Compound  Symmetry  Case  Method  Remark  Result  observed
La2Pt8P  Amm2  +2.4% uniaxial strain along [100]  r2SCAN meta-GGA  -  cell volume per atom 18.8 Å³/atom  -
n-butane (C$_4$H$_{10}$)  -  -1.2% equibiaxial strain in (001)  HSE06+D3  doubtful: two programs disagree under rVV10  a-axis length 5.562 Å; cell length b 5.056 Å; c-axis length 7.827 Å  C4H10 (P21/c): a = 5.708, b = 5.174, c = 7.87 Å (65 K, neutron powder diffraction, on the paper's own axes)
Ni$_2$Si  Fm$\bar{3}$m, No. 225  in the Pd$_2$Si lattice  DFT-LDA  -  electronic density of states near the Fermi level (within about 0.2 eV) 0.831 states/eV per atom; average electron speed at the Fermi level 4.004 10⁵ m/s; highest spin moment of any atom 0.000 Bohr magnetons  -
WMo$_3$VC$_5$  Amm2, No. 38  +2% uniaxial deformation along [001], cell otherwise fixed  r2SCAN meta-GGA  -  average nearest-neighbor distance 2.187 Å; shortest bond length from W to its first coordination sphere 2.193 Å; maximum first-shell bond length around tungsten 2.204 Å  -
Ni$_6$In$_2$Sn$_4$BiSb  P1, No. 1  -  PET-OMat-S (machine-learned potential)  -  Voigt–Reuss–Hill shear modulus 41.30 GPa; aggregate Young's modulus Y (VRH) 107.9 GPa; ν$_H$ 0.306; polycrystalline longitudinal elastic wave velocity v$_l$ 4.082 km s⁻¹; v$_t$ (polycrystal) 2.158 km s⁻¹; Debye temperature (elastic) 271.3 K  -
super-tetragonal BiFeO$_3$  -  uniaxially strained by +1.2% along [110]  rev-vdW-DF2  -  highest spin moment of any atom 3.663 Bohr magnetons; ΔE vs. the undeformed cell 0.975 meV per atom; uniaxial normal stress (compression negative) 2.109 GPa  BiFeO3 (R3c): ordered moment = 3.9 μB (for Fe, give or take 0.2, including the spin that spreads onto neighbouring oxygen, at 5 K, by inelastic neutron scattering, on a single crystal)
CeAuGe  P6$_3$mc, No. 186  -  mBEEF  doubtful: the average over energy may be far from the value at the Fermi level itself, and can even change the other way  electronic density of states near the Fermi level (within about 0.2 eV) 0.683 states/eV per atom  -
VNbWRu$_3$  P4mm, No. 99  -0.8% equibiaxial strain in (001)  PET-MAD-S 1.6 (machine-learned potential)  -  cell volume per atom 14.6 Å³/atom  -